First-principles data

When rhombohedral NiPt (R-3m, rhombohedral) is calculated with EAM (force field), the volume is 13.0 Å³/atom.
We ran GFN1-xTB (tight binding) on rhombohedral AlB5N6 (R32, rhombohedral) and found that its volume is 10.2 Å³/atom.
When hexagonal Ni7AuIn4 (P-6m2, hexagonal) (at 12 GPa) is calculated with DFT (PBEsol), the volume is 13.3 Å³/atom.
We ran MACE-MPA-0 (machine-learned potential) on hexagonal MnNiGe (-1.5% uniaxial strain along [1-100]) and found that its volume is 12.9 Å³/atom.
We ran DFT (PBE) on tetragonal Cu2Co3Ni3 (P-4m2, tetragonal) and found that its volume is 11.2 Å³/atom.
When rocksalt ZnO (+0.8% biaxial strain in the (001) plane) is calculated with rigid-ion Morse (force field), the volume is 9.1 Å³/atom. Experimentally, unstrained ZnO (P63mc) has a volume of 11.90 Å³/atom (293 K, diffraction).
When trigonal ordered InP0.5As0.5 (P3m1, trigonal) is calculated with PET-OMat-S+D3(BJ) (machine-learned potential), the volume is 27.0 Å³/atom.
We ran DFT (PBE) on α-Sr3P2O8 and found that its volume is 13.1 Å³/atom. In the lab, it shows a volume of 12.76 Å³/atom (diffraction).
We ran EAM (force field) on L10 TiAl (-2% uniaxial strain along [100]) and found that its volume is 16.6 Å³/atom.
When rhombohedral Ti4C3 (R3m, rhombohedral) (-1% uniaxial strain along [0001]) is calculated with DFT (PBEsol), the volume is 11.2 Å³/atom.
We ran DFT (PBEsol) on orthorhombic SrCu2PbSe4 (Ama2, orthorhombic) and found that its volume is 24.7 Å³/atom.
When trigonal ordered Mg0.2Zn0.8O (P3m1, trigonal) (P3m1 order with 10% unlike pairs) is calculated with MACE-MPA-0 (machine-learned potential), the volume is 12.4 Å³/atom.
When hcp Re (P63/mmc) (+2% biaxial strain in the (11-20) plane) is calculated with EAM (force field), the volume is 15.1 Å³/atom. Measurements on unstrained Re (P63/mmc) find a volume of 14.71 Å³/atom (diffraction).
We ran DFT (PBE) on rhombohedral Mg6ZnO7 (R-3m, rhombohedral) (+0.8% uniaxial strain along [0001]) and found that its volume is 9.7 Å³/atom.
When trigonal ZrV2SSe5 (P3m1, trigonal) (-1.2% biaxial strain in the (0001) plane) is calculated with PBE+D3(BJ), the volume is 19.9 Å³/atom.
When tetragonal LiCuBr2 (P-4m2, tetragonal) (-0.75% biaxial strain in the (001) plane) is calculated with PBE+D3 (remark: doubtful: it relaxed to a cell whose proportions differ from the given one's by over 8%), the volume is 22.0 Å³/atom.
We ran DFT (PBE) on rock-salt LaS (Fm-3m) and found that its volume is 25.4 Å³/atom. Experiment gives it a volume of 24.24 Å³/atom (diffraction).
When rocksalt TiN (Fm-3m, cubic) (at 6 GPa) is calculated with DFT (PBEsol), the volume is 9.1 Å³/atom. Experimentally, TiN (Fm-3m) at ambient pressure has a volume of 9.49 Å³/atom (diffraction).
We ran DFT (PBE) on rhombohedral ordered Mg0.4Hg0.2Zn0.4O (R3m, rhombohedral) and found that its volume is 13.3 Å³/atom.
When hexagonal CoRu2Cu (P-6m2, hexagonal) is calculated with DFT (PBE), the volume is 12.8 Å³/atom.
We ran DFT (PBEsol) on InAl3PAs3 (Pm) and found that its volume is 23.4 Å³/atom.
We ran DFT (PBE) on MgZn7O8 (R3m) (-0.5% biaxial strain in the (10-10) plane) and found that its volume is 12.3 Å³/atom.
We ran PET-OMAD-S (machine-learned potential) on GeSi2C2Sn (Imm2) (at 3 GPa) and found that its volume is 14.7 Å³/atom.
We ran DFT (PBEsol) on rhombohedral Co4Al3Si (R3, rhombohedral) (-0.8% biaxial strain in the (0001) plane) (remark: doubtful) and found that its volume is 11.3 Å³/atom.